Computed values

We ran PET-MAD-S 1.6 (machine-learned potential) on GaGeSbTe4 (I-4m2) and found that its atomic volume is 29.4 Å³ per atom.

When rock-salt cesium chloride (Fm-3m) is calculated with PBE+SOC, the atomic volume is 44.0 Å³ per atom. Experiment gives it a volume of 43.24 Å³/atom (diffraction).

We ran DFT (r2SCAN) on NaCuBr2 (R-3m) and found that its atomic volume is 22.3 Å³ per atom.

When ordered Cd0.1Zn0.9 (Amm2) (pressure: 10 GPa) is calculated with PET-MAD-S 1.6 (machine-learned potential), the atomic volume is 13.5 Å³ per atom.

We ran SevenNet-l3i5 (machine-learned potential) on Cs2HgBiF6 (Fm-3m) (at 3 GPa) and found that its atomic volume is 21.6 Å³ per atom.

When TiPtSiGe (Pmc21) ((001)-plane biaxial strain: +1.5%) is calculated with PET-OMAD-S (machine-learned potential) (remark: doubtful: it relaxed to a cell whose proportions differ from the given one's by over 8%), the atomic volume is 15.7 Å³ per atom.

When ordered Si0.5Ge0.3Sn0.2 (R3m) ((0001)-plane biaxial strain: +0.75%) is calculated with MACE-MPA-0 (machine-learned potential), the atomic volume is 24.1 Å³ per atom.

We ran PET-OMat-S (machine-learned potential) on Co2PtNi2 (R-3m) ((0001)-plane biaxial strain: -0.8%) and found that its atomic volume is 12.0 Å³ per atom.